Task: estimate the DFT-PBE result for Pb2ZrFeO6 (space group Fm-3m) (remark: doubtful).
Answer: magnetization M 0.20 μB/atom

Q: What does DFT (LDA) give for zinc-blende InP (space group F-43m) (-2% biaxial strain in the (001) plane)?
A: The average volume per atom is 24.4 Å3/atom.
In experiments on unstrained InP (F-43m), the volume is 25.27 Å³/atom (diffraction).

Q: What does PBE+D3 give for ordered Mg0.5Zn0.5O (space group P3m1)?
A: The average electron effective mass is 0.25 m_0.

Task: estimate the PBE+U result for Na3Gd3IrAs4 (space group P6_3mc).
Answer: lattice constant a 9.403 Å and cell length c 6.899 Å

Task: estimate the DFT-PBEsol result for ordered Mg0.2Zn0.8O (space group I-4) (+2% equibiaxial strain in (001), other strain components zero).
Answer: average electron effective mass 0.18 m_0

Q: What does DFT-PBE give for tetragonal HfO2 (+3% strain along [100], no Poisson relaxation)?
A: The strain-induced change in total energy is 10.57 meV/atom and the tension-positive uniaxial stress is 9.572 GPa.

Task: estimate the DFT (r2SCAN) result for Mn3CrSiO7 (space group P6_3).
Answer: magnetization M 1.42 μB/atom

Task: estimate the DFT-PBEsol result for ordered CdS0.5Te0.5 (space group R-3m).
Answer: average volume per atom 23.3 Å3/atom